r²SCAN+D3(BJ) gives Hf₂ZrSe₄Te₂ [No. 164] ((0001)-plane biaxial strain: +1.5%) an a-axis lattice constant of 3.887 Å, a unit-cell edge length c of 19.04 Å, a calculated density of 6.794 g/cm3, an avg. NN distance rNN of 2.731 Å, a shortest Se–neighbor distance in the first coordination shell of 2.667 Å and a maximum distance from Se to its first-shell neighbors of 2.712 Å.
DFT-r2SCAN gives Mn₅C₂ [No. 15] an a-axis lattice constant of 11.45 Å, a lattice parameter b of 4.437 Å, a unit-cell edge length c of 4.881 Å, a calculated density of 8.069 g/cm3, an avg. NN distance rNN of 1.954 Å and a lattice parameter β (conventional cell) of 97.30 degrees. In experiments on it, a = 11.672, b = 4.586, c = 5.097 Å (298 K, neutron powder diffraction, on the paper's own axes) and the density is 7.36 g/cm³ (X-ray).
HSE06+D3 predicts that C₄H₁₂Br₄FeAs [No. 216] (under 1 GPa pressure) has an a-axis lattice constant of 10.79 Å, a calculated density of 2.700 g/cm3, an avg. NN distance rNN of 1.408 Å, a shortest H–neighbor distance in the first coordination shell of 1.087 Å, a maximum distance from H to its first-shell neighbors of 1.087 Å and a change in cell volume of -9.914 %.
DFT-r2SCAN gives TiAl₂ [No. 65] (under 3 GPa pressure) an a-axis lattice constant of 3.882 Å, a lattice parameter b of 11.98 Å, a unit-cell edge length c of 3.957 Å, a calculated density of 3.675 g/cm3, an avg. NN distance rNN of 2.701 Å and a shortest Ti–neighbor distance in the first coordination shell of 2.700 Å. In the lab, TiAl2 (Cmmm) shows a = 3.959, b = 12.094, c = 4.032 Å (diffraction, on the paper's own axes). In the lab, TiAl2 (I41/amd) at ambient pressure shows a density of 3.512 g/cm³ (X-ray density).
DFT-r2SCAN gives CaInSn [No. 194] (under 2 GPa pressure) an a-axis lattice constant of 5.113 Å, a unit-cell edge length c of 6.840 Å, a calculated density of 5.867 g/cm3, an avg. NN distance rNN of 3.105 Å, a shortest Sn–neighbor distance in the first coordination shell of 2.952 Å and a maximum distance from Sn to its first-shell neighbors of 3.420 Å.
DFT-r2SCAN predicts that SrMg₂Ir₄Si₄ [No. 121] has an a-axis lattice constant of 6.992 Å, a unit-cell edge length c of 8.059 Å, a calculated density of 8.576 g/cm3, an avg. NN distance rNN of 2.463 Å, a shortest Si–neighbor distance in the first coordination shell of 2.284 Å and a maximum distance from Si to its first-shell neighbors of 2.440 Å.
DFT-r2SCAN predicts that TiNb₂Mo₃ [No. 65] ((010)-plane biaxial strain: +1.5%) has an a-axis lattice constant of 4.589 Å, a lattice parameter b of 13.30 Å, a unit-cell edge length c of 3.248 Å, a calculated density of 8.736 g/cm3, an avg. NN distance rNN of 2.738 Å and a shortest Mo–neighbor distance in the first coordination shell of 2.730 Å.
r²SCAN+D3(BJ) gives Nb₅Te₂ [No. 139] an a-axis lattice constant of 3.440 Å, a unit-cell edge length c of 24.61 Å, a calculated density of 8.207 g/cm3, an avg. NN distance rNN of 2.866 Å, a shortest Te–neighbor distance in the first coordination shell of 2.850 Å and a maximum distance from Te to its first-shell neighbors of 3.440 Å.